Simulation summary

Q: What does HSE06+D3(BJ) give for a two-dimensional crystal of In₂Bi₂Sb₂Te₉ in C2/m, #12 (2-layer)?
A: The theoretical band gap is 0.58 eV.

Task: estimate the r2SCAN0 result for a neutral Cr vacancy in CrI3 in P-31m (24-atom cell).
Answer: theoretical widest gap near the Fermi level 1.184 eV, net spin moment of the cell 12 μB and largest spin moment on one atom 3.403 μB
As measured, undoped CrI3 (C2/m) has an optical gap of 1.14 eV (single crystal, 300 K, transmittance and reflectance).

Q: What does r2SCAN+rVV10 give for chlorine incorporated on the tellurium sublattice in Zr₂N₂Te in P6₃/mmc, #194 (on 1 of 6 sublattice sites)?
A: The substitution energy is -1.52 eV.

Q: What does MACE-MPA-0 (machine-learned potential) give for Bi2AsSe in R-3m (remark: doubtful: it relaxed to a cell whose proportions differ from the given one's by over 8%)?
A: The bulk modulus is 58 GPa.